{"compound": "LiGaGeSe4", "space_group": "I-4", "method": "r2SCAN+rVV10", "E_form [eV per atom]": -0.7}
{"compound": "ErVO4", "space_group": "I41/amd", "method": "DFT-r2SCAN", "E_form [eV per atom]": -3.3}
{"compound": "UV2O8", "space_group": "Pban", "method": "r2SCAN+rVV10", "E_form [eV per atom]": -2.7}
{"compound": "Ba2GeP2", "space_group": "P2_1/c", "method": "r2SCAN+rVV10", "E_form [eV per atom]": -1.1}
{"compound": "SbTeI", "space_group": "R3m", "method": "HSE06+D3", "E_form [eV per atom]": -0.2, "experimental value": "SbTeI (C2/m): formation enthalpy -55.9 kJ/mol (at 298 K, by electromotive force measurements)"}
{"compound": "TlBaScBr6", "space_group": "P321", "method": "r2SCAN+rVV10", "E_form [eV per atom]": -1.9}
{"compound": "Hg2Zn2(SO4)3", "space_group": "C2/c", "method": "r2SCAN+rVV10", "E_form [eV per atom]": -1.4}
{"compound": "WC-type NbN", "method": "DFT-r2SCAN", "E_form [eV per atom]": -1.3, "experimental value": "NbN (phase not stated): formation enthalpy -235.1 kJ/mol (298 K)"}
{"compound": "Hg2InSe3I", "space_group": "C2/m", "method": "r2SCAN+rVV10", "E_form [eV per atom]": -0.4}
{"compound": "RbAu", "space_group": "Cmcm", "method": "r2SCAN+rVV10", "E_form [eV per atom]": -0.3}
{"compound": "NaLiAg2O2", "space_group": "Ibam", "method": "DFT-r2SCAN", "E_form [eV per atom]": -1.0}
{"compound": "Li2SrCu2As2", "space_group": "R-3m", "method": "DFT-PBEsol", "E_form [eV per atom]": -0.7}
{"compound": "SrRu2Sb2", "space_group": "I4/mmm", "method": "DFT-r2SCAN", "E_form [eV per atom]": -0.5}
{"compound": "Sr2LaP2", "space_group": "P-3m1", "method": "optB86b-vdW", "E_form [eV per atom]": -1.2}
{"compound": "ThAs2", "space_group": "Pnma", "method": "r2SCAN+rVV10", "E_form [eV per atom]": -1.2}
{"compound": "GaTeI", "space_group": "P3m1", "method": "r2SCAN+D4", "E_form [eV per atom]": -0.5}